| Crystal | Symmetry | Functional | Atomic volume [Å3/atom] | experiment |
|---|---|---|---|---|
| NiCrO4·H2O | C2/c | r2SCAN+U | 10.5 | - |
| C12H8AgAsF6N4S | P-1 | r2SCAN+rVV10 | 10.9 | - |
| SrPd6Pt6 | Immm | r²SCAN | 16.8 | - |
| HfFe2Al5 | I4/mmm | r²SCAN | 14.7 | - |
| CuAl2CrTi2S8 | Cm | r²SCAN | 17.9 | - |
| Hf2Co2PdAl5 | P4/mbm | r²SCAN | 15.1 | - |
| TiHg2Cd | P4/mmm | r²SCAN | 20.1 | - |
| Au4SiP8 | I41/a | r²SCAN | 19.0 | - |
| Si5H8Cl4 | I-4 | r2SCAN+rVV10 | 16.8 | volume = 17.44 Å³/atom (150 K, diffraction) |
| Ag3PtBr2Cl6 | C2/m | r2SCAN+rVV10 | 23.5 | - |
| C20H14S2 | P-1 | r2SCAN+rVV10 | 10.4 | - |
| Ni5PdSbTe2 | I4mm | r²SCAN | 16.2 | - |
| CsRb2TlBi2 | Ibam | r2SCAN+rVV10 | 47.7 | - |
| LaBiO2Te | I4mm | r²SCAN | 21.3 | - |
| VFeGe | Ima2 | r²SCAN | 13.2 | - |
| Y3Mg3Ir2Pt | P-62m | r²SCAN | 20.7 | - |
| La3Ag2Ga4 | C2/m | r²SCAN | 23.8 | - |
| AlRu2O6 | P321 | r²SCAN | 9.8 | - |
| C11H9AuCl3N | P-1 | r2SCAN+rVV10 | 12.2 | - |
| C6H16F2N4O2 | P1 | r2SCAN+rVV10 | 7.8 | volume = 8.15 Å³/atom (293 K, diffraction) |
| Ca3TeS2 | P-3m1 | r2SCAN+rVV10 | 25.6 | - |
| Cs2RbInF6 | Fm-3m | r²SCAN | 21.2 | - |
| Ca3Au4Al2 | C2/m | r²SCAN | 22.1 | - |
| FeNiRh4Al2 | P4/mmm | r²SCAN | 13.1 | - |